With HSE06, we obtain for the Ge-Cu pair (Ge_Si–Cuᵢ) in Si a μ_spin(q = +1) of 0 μB and a μ_spin(q = 0) of 1 μB.
With r2SCAN, we obtain for a (100)-oriented surface of monoclinic RbCuCl₃ (C2/c) (top layer RbCl, then Cl) a Cl surface-atom displacement along the outward normal, referenced to the slab center of 0.00 angstrom and a Rb surface-atom displacement along the outward normal, referenced to the slab center of -0.29 angstrom.
With r2SCAN with HSE06 band edges, we obtain for Cl on O's site in GaAl7O12 (R-3) (site 18f at 0.0 0.16 0.25) a (+1/0) donor level above the valence band of 5.83 eV and a donor ionization energy (+1/0) of 1.58 eV.
With RPA+ on r2SCAN's orbitals, we obtain for migration of the Sc vacancy in Sc₂O₃ (bixbyite, charge state -3) (remark: not checked against measurements) a migration barrier for a nearest-neighbor hop of 3.24 Å of 2.91 eV.
Calculations on a (100)-oriented surface of milotaite (PdSbSe) (top layer SbSe, then 2 Pd) with r2SCAN yield a γ_surf of 0.48 J/m².
Calculations on a (010)-oriented surface of orthorhombic Zr₃NiPt₂ZnAl₂ (Amm2) (top layer Zr, then Pt) with r2SCAN yield a Zr surface-atom displacement along the outward normal, referenced to the slab center of -0.21 angstrom.
Calculations on a (10-1)-oriented surface of monoclinic Lu₆Ge₄O₁₇ (P2/c) (top layer O (out of LuO₃), then O, Ge, Lu, 2 O, LuO₂ (out of LuO₃) and LuO, from the bulk band edges) with HSE06 yield an electron affinity (EA) of 2.70 eV.
With r2SCAN with HSE06 band edges, we obtain for Re incorporated on the Mo sublattice in trigonal LiInMo₃O₈ (P3m1) (remark: further charges may be stable) a number of unpaired electrons (q = +1) of 0.00 and a number of unpaired electrons (q = 0) of 1.
Calculations on a neutral Co-site vacancy in monoclinic CoNi₃Si₄ (P2₁/m) (under cobalt-rich conditions) with r2SCAN yield an E_form of 1.95 eV.
Calculations on As on the N site in orthorhombic Mg₂AsN₃ (Cmc2₁) (Wyckoff site 8b, x = 0.15, y = 0.19, z = 0.41, at equilibrium with the host's decomposition phases) with r2SCAN with HSE06 band edges (remark: further charges may be stable) yield a defect formation energy ΔHD,q (q = +3, EF = EV) of 1.14 eV, a defect formation energy ΔHD,q (q = +2, EF = EV) of 1.24 eV, a defect formation energy ΔHD,q (q = +1, EF = EV) of 1.71 eV, a defect formation energy ΔHD,q (q = 0, EF = EV) of 2.84 eV, a defect formation energy ΔHD,q (q = -1, EF = EV) of 7.21 eV and a defect formation energy ΔHD,q (q = -2, EF = EV) of 10.40 eV.
Calculations on a (100)-oriented surface of monoclinic Sr₈RhSi₂O₁₄ (C2) (top layer O, then O and Sr, from the bulk band edges) with HSE06 yield an ionization potential of 5.02 eV.
With r2SCAN with HSE06 band edges, we obtain for Sb on Ge's site in Ge3SiO8 (P3221) (site 3a at 0.27 0 2/3) an E_ZPL (hole capture, initial charge 0) of 3.72 eV, a Franck–Condon shift for hole capture at charge 0 of 1.46 eV, an average vibrational quantum for hole capture by a center of charge 0 of 76 meV, a lower-bound estimate of the Huang–Rhys parameter S for hole trapping in charge state 0 of 19.2, a classical barrier for nonradiative hole capture in charge state 0 of 0.88 eV and a luminescence peak if a centre of charge 0 captures a hole radiatively of 2.26 eV.
Calculations on a (0001)-oriented surface of trigonal SrIrTeO₆ (P312) (top layer a half-occupied layer of Sr, then 3 O, from the bulk band edges) with r2SCAN yield an electron affinity (EA) of 2.54 eV.
Calculations on F incorporated on the S sublattice in orthorhombic BiPS₄ (Ibca) (16f lattice site located at 0.1, 0.11, 0.5) with r2SCAN+rVV10 with HSE06 band edges yield a (+1/−1) transition level above the valence band of 2.03 eV and a (+1/−1) transition level below the conduction band of 0.25 eV.
Calculations on triclinic Sc₂VO₅ (P1) with r2SCAN+U yield a cell volume per atom of 11.0 Å³ per atom. Experiment gives Sc2VO5 (I-4) a volume of 11.08 Å³/atom (296 K, diffraction).
With HSE06, we obtain for S incorporated on the O sublattice in B₂O₃-II (crystallographic site 4a located at 0, 0.25, 0.93) (remark: further charges may be stable) a (+1/0) donor level above the valence band of 2.20 eV, a donor ionization energy (+1/0) of 8.44 eV, a (0/−2) transition level above the valence band of 7.52 eV, a (0/−2) transition level below the conduction band of 3.11 eV, a (−2/−4) transition level above the valence band of 8.39 eV and a (−2/−4) transition level below the conduction band of 2.25 eV.